Calculated properties

| compound | space group | case | experiment | method | remark | result |
|---|---|---|---|---|---|---|
| MnTl₃O₄ | P6₃, #173 | - | - | r2SCAN+U | - | magnetic moment per atom 0.25 μB/atom |
| CuLa₂Ge₃ | P-6m2, #187 | - | - | linear response in r2SCAN | - | electron-phonon coupling constant λ 0.97 |
| In₂BrCl₂ | P4/mmm, #123 | (212)-oriented surface | - | r2SCAN+rVV10 | perhaps lowered by a distortion | γ_surf 0.03 J m-2 |
| CoFeB₂ | Pmc2₁, #26 | - | - | PBEsol, quasi-harmonic to first order | - | direction-averaged linear CTE at room temperature from PBEsol 6.8 ppm/°C; mean linear CTE (300–1000 K, PBEsol) 8.4 ppm/°C; GGA-PBEsol mean Grüneisen coefficient at room temperature 1.58; αV BT (300 K, PBEsol) 6.31 MPa/K |
| In₃Au₅RhLa₃ | P3m1, #156 | - | - | r2SCAN | - | magnetic moment per atom 0.00 μB/atom |
| Mg₃As₂I₁₂ | P622, #177 | - | - | HSE06 | - | mean atomic volume 69.6 Å³ per atom |
| Ni₆GeSi | Fm-3m, #225 | - | - | r2SCAN | - | mass per unit volume 8.78 g cm⁻³; energy relative to competing phases 6 meV atom⁻¹; energy of cohesion 4.89 eV/atom; electronic density of states at the Fermi level N(EF) 0.52 per eV per atom |
| λ-tantalum(V) oxide | Pbam, #55 | - | Ta2O5 (Pmmm): volume 12.73 Å³/atom (diffraction) | HSE06 | - | mean atomic volume 12.3 Å³ per atom |
| TaFeRuIn | F-43m | no spin | - | r2SCAN+rVV10 | - | calculated VBM–CBM gap 0.09 eV |
| magnesium thioaluminate (MgAl₂S₄) | Imma, #74 | - | MgAl2S4 (Pnma): band gap 4.14 eV (single crystal, 300 K, optical energy gap) | HSE06 | - | calculated smallest direct gap 4.18 eV |
| TmHF₂ | Pnma, #62 | - | - | r2SCAN | - | mass per unit volume 7.60 g cm⁻³ |
| TiCu₃NaSe₄ | P-43m, #215 | temperature: 900, bands: hse06, carriers: electrons, doping: 19 | - | phonons at Γ and the response to a field (r2SCAN) | - | low-frequency dielectric constant used as input to AMSET 7.2; effective polar optical phonon energy ħω_po 29 meV |
| IrRhNdLaO₆ | P2₁, #4 | (102)-oriented surface | - | r2SCAN | - | γ_surf 1.72 J m-2 |
| LiAl2PS2 | Pnnm | - | - | Boltzmann equation in r2SCAN | - | relative coherence contribution to the lattice thermal conductivity at room temperature (BTE, r2SCAN) 1.05 %; max-to-min anisotropy ratio of the phonon thermal conductivity at room temperature from r²SCAN BTE calculations 4.35; worst-direction phonon thermal conductivity kph at room temperature (Boltzmann transport, r2SCAN) 7.33 W/m-K; mean relative phonon linewidth at room temperature (BTE, r2SCAN) 0.76 %; mean phonon thermal conductivity at room temperature calculated with the r2SCAN functional 19.8 W/m-K |
| Lu₅Tm₃O₁₂ | R-3, #148 | - | - | HSE06 | - | mass per unit volume 9.32 g cm⁻³; energy relative to competing phases 0 meV atom⁻¹ |
| KTeO₃ | I4, #79 | - | - | r2SCAN | - | mean atomic volume 15.7 Å³ per atom |
| AlTi3N2 | P63/mmc | - | - | r2SCAN | - | ΔEf -1.51 eV/atom |
| ReMoTa₄N₄ | P4/mmm, #123 | - | - | r2SCAN | - | ΔEf -1.02 eV/atom |
| SrB₅C | P4mm, #99 | - | - | r2SCAN | - | mean atomic volume 9.8 Å³ per atom |
| ThVB₂O₆ | R-3, #148 | - | - | r2SCAN+U | - | bulk elastic modulus 142 GPa |
| Co₃Nb₂MgSb₃ | Imm2, #44 | temperature: 300 | - | r2SCAN | - | κL along the highest-κ direction at room temperature (r2SCAN, BTE) 14.78 W/m-K; lattice contribution to the thermal conductivity at room temperature (directional average, single isotope per element, r2SCAN + BTE) 13.40 W/m-K; four-phonon (4ph) share of scattering among the phonons responsible for heat transport at room temperature from the Peierls–Boltzmann equation in r2SCAN 2.8 %; r2SCAN BTE mean free path Λ50 at 50% thermal conductivity accumulation at room temperature 62.6 nm; r2SCAN phonon thermal conductivity in the a direction at room temperature from Boltzmann transport theory 13.59 W/m-K; b-axis κl at room temperature obtained by solving the BTE with the r²SCAN functional 11.43 W/m-K |
| full-Heusler MnCo₂Si | - | (110)-oriented surface | - | r2SCAN | - | γ_surf 2.41 J m-2 |
| Th2CN | R-3m | - | - | isotropic Eliashberg theory in PBEsol | - | isotropic Eliashberg Tc 2.0 K |
| Ga₂LiPS₂ | Cmc2₁, #36 | - | - | r2SCANh | - | ΔEf -0.99 eV/atom |
| Al₄C₂SeS | I-4, #82 | - | - | r2SCAN | - | mass per unit volume 3.19 g cm⁻³; energy relative to competing phases 8 meV atom⁻¹; energy of cohesion 5.02 eV/atom |
| ScBaSi | P4/nmm, #129 | - | - | r2SCAN+rVV10 | - | mass per unit volume 4.03 g cm⁻³; energy relative to competing phases 47 meV atom⁻¹; energy of cohesion 4.34 eV/atom; electronic density of states at the Fermi level N(EF) 0.44 per eV per atom |
| Al₆Sb₄O₁₅ | P3, #143 | - | - | HSE06 | - | calculated VBM–CBM gap 4.24 eV |
| LiRb₃Br₄ | C2/m, #12 | - | - | r2SCAN+rVV10 | - | shear modulus G 7 GPa; tensile modulus 18 GPa |
| LaNi12 | I4/mmm | - | - | r2SCAN | - | r²SCAN fraction of the positive part of CTE(300 K) compensated by modes with γi < 0 0.00 %; r2SCAN full-QHA average linear CTE at room temperature 12.8 ppm/°C |
| GeBrF | Pna2₁, #33 | (130)-oriented surface | - | r2SCAN | - | γ_surf 0.10 J m-2 |
| Zn₅Ba₂O₇ | Cmc2₁, #36 | - | - | r2SCAN | without LO-TO splitting | top zone-centre optical mode 697 1/cm |
| Fe₃Mn₂Zr | R3m, #160 | - | - | r2SCAN | - | shear modulus G 80 GPa; tensile modulus 197 GPa |